First-principles data

crystal  symmetry  system  experimental value  functional  remark  result
orthorhombic TaScMg2O6  Pmm2, orthorhombic  -  -  MACE-MPA-0 (machine-learned potential)  without LO-TO splitting  highest-frequency Γ mode without LO–TO splitting 826 1/cm
orthorhombic bismuth triselenide  Pnma, orthorhombic  biaxially strained by +2% in the (100) plane  Bi2Se3 (Pnma): a = 11.83, b = 4.09, c = 11.62 Å (diffraction, on the paper's own axes); unstrained Bi2Se3 (paraguanajuatite, R-3m): density 7.704 g/cm³ (X-ray density from synthetic cell, X-ray cell)  PBE+D3(BJ)  -  lattice parameter a 11.45 Å; b lattice parameter 4.203 Å; c-axis length 11.66 Å; ρ 7.752 g/cm^3; average nearest-neighbor distance 2.811 Å; distance from bismuth to the closest atom in its first coordination shell 2.746 Å
Pt3P2Se2  I213  -  -  PBE  doubtful  cell volume per atom 23.5 Å^3/atom
TaWRu3Co3  P4mm  +1.5% biaxial strain in the (001) plane, other dimensions held  -  PBEsol+SOC  -  mean density of states in a window of roughly ±0.2 eV centred on EF 0.951 states/eV per atom
triclinic TlCr6Na4O12  P-1, triclinic  -  -  r2SCAN  -  net magnetic moment μ 0.74 μ_B/atom
AlInO3  R-3c  -  -  PBE  -  minimum optical phonon frequency ω_min at the Γ point (imaginary modes negative) -138.6 1/cm
monoclinic AlGaCu2O4  P2/m, monoclinic  at the lattice parameters of Cu2InAlO4  -  PBEsol  without LO-TO splitting  highest-frequency Γ mode without LO–TO splitting 656 1/cm
rock-salt strontium monotelluride  -  -  -  PBE  -  low-frequency dielectric constant 11.9
tetragonal tin(IV) oxide  I-4, tetragonal  -  SnO2 (P42/mnm): band gap 3.6 eV (bulk)  RPBE  -  theoretical band gap 2.36 eV
hexagonal Cd3B2Pb3C2  P-6m2, hexagonal  -  -  SCAN  doubtful: it includes the strain energy of another functional's geometry  E_form 1.18 eV/atom
cubic MnNaH3  Pm-3m, cubic  biaxially strained by -1.5% in the (111) plane  -  PBE  not the ground state  theoretical band gap 0.24 eV
trigonal Zn2SeTe  P3m1, trigonal  at 6 GPa  -  MACE-MPA-0 (machine-learned potential)  -  cell volume per atom 24.2 Å^3/atom
trigonal Ru2Mo2CN3  P3m1, trigonal  -  -  PW91  -  mean density of states in a window of roughly ±0.2 eV centred on EF 0.840 states/eV per atom
trigonal WHfN2  P3m1, trigonal  -  -  r2SCAN  -  cell volume per atom 10.9 Å^3/atom
rhombohedral ScSbSe3  R3m, rhombohedral  -  -  PBEsol  doubtful  effective mass of electrons 0.43 m_0
B1 lithium bromide  -  at 5 GPa  LiBr (NaCl structure, Fm-3m) at ambient pressure: band gap 7.6 eV  GW (G0W0 from PBE)  -  theoretical band gap 7.83 eV
tetragonal MoWO6  P4/nmm, tetragonal  at 2.5 GPa  -  PBE  -  cell volume per atom 14.1 Å^3/atom
FeB-type titanium monosilicide  Pnma, orthorhombic  [010] axis strained uniaxially by -1%  -  LDA  -  mean density of states in a window of roughly ±0.2 eV centred on EF 0.303 states/eV per atom; strain energy 1.240 meV/atom; longitudinal stress in uniaxial tension (+) or compression (−) -2.307 GPa
trigonal Sn2GeTe3  P-3m1, trigonal  biaxially strained by -1% in the (0001) plane  -  PBEsol  -  lattice parameter a 4.278 Å; c-axis length 10.96 Å; ρ 6.625 g/cm^3; average nearest-neighbor distance 3.046 Å; distance from tellurium to the closest atom in its first coordination shell 2.969 Å; longest Te bond length in the first coordination shell 3.129 Å
orthorhombic PtHfSi  Pnma, orthorhombic  at the lattice parameters of TiPtSi  -  r2SCAN  -  mean density of states in a window of roughly ±0.4 eV centred on EF 0.172 states/eV per atom
monoclinic Zn5MgO6  Cm, monoclinic  biaxially strained by -1.6% in the (001) plane  -  PBE  -  theoretical band gap 1.07 eV
cubic Co7Ti4Ge6  Im-3m, cubic  at 2 GPa  -  PBEsol  doubtful  mean density of states in a window of roughly ±0.4 eV centred on EF 0.613 states/eV per atom
orthorhombic TaBiPb2O6  Amm2, orthorhombic  biaxially strained by +0.5% in the (001) plane  -  MACE-MPA-0 (machine-learned potential)  -  cell volume per atom 17.6 Å^3/atom
trigonal AlGaAs2  P3m1, trigonal  -  -  PBE  -  cell volume per atom 23.6 Å^3/atom
SnTe  R-3m  on the lattice of GeTe  -  PBEsol  -  average nearest-neighbor distance 2.969 Å; ⟨d⟩ from the Sn site to its 6 NNs 2.969 Å
rhombohedral Rh8Fe2As3P2  R-3m, rhombohedral  -  -  PBE  -  maximum site-projected spin moment 1.630 μ_B
orthorhombic CaHfO3  Pnma  +1.5% biaxial strain in the (100) plane  -  LDA  -  effective mass of electrons 0.78 m_0
HfPdSe4  P2/m  -  -  rev-vdW-DF2  -  distance from hafnium to the closest atom in its first coordination shell 2.652 Å; longest Hf bond length in the first coordination shell 2.675 Å
monoclinic Fe3Mn  C2/m, monoclinic  -  -  PBE  -  mean density of states in a window of roughly ±0.4 eV centred on EF 1.158 states/eV per atom; maximum site-projected spin moment 1.869 μ_B
MgCu2-type Al2Sr  Fd-3m, cubic  -  -  PBE  -  mean density of states in a window of roughly ±0.2 eV centred on EF 0.494 states/eV per atom
trigonal SnSi5  P3m1, trigonal  (0001) in-plane biaxial strain of +2.4%, no out-of-plane cell relaxation  -  r2SCAN  without LO-TO splitting  highest-frequency Γ mode without LO–TO splitting 480 1/cm
YFe4Sn4Ge2  I-42m  -  -  PBE  -  E_form -0.17 eV/atom